When ordered Si2.5Ge0.5C2 (P3m1, no. 156) is calculated with DFT (LDA) (remark: doubtful: it includes the strain energy of another functional's geometry), the formation energy from the elements is 0.00 eV atom⁻¹. Experimentally, Si3N4 (P63/m) has a formation enthalpy of -828 kJ/mol (powder, 298.15 K, fluorine combustion calorimetry). We ran PBEsol+D3 on beta-trisilicon tetranitride (remark: doubtful: it includes the strain energy of another functional's geometry) and found that its formation energy from the elements is -1.23 eV atom⁻¹. When CuHg3 (Fm-3m, no. 225) is calculated with MACE-MPA-0 (machine-learned potential), the formation energy from the elements is 0.29 eV atom⁻¹. We ran DFT-PBE on TiNbCo2 (Pmm2, no. 25) and found that its formation energy from the elements is -0.23 eV atom⁻¹.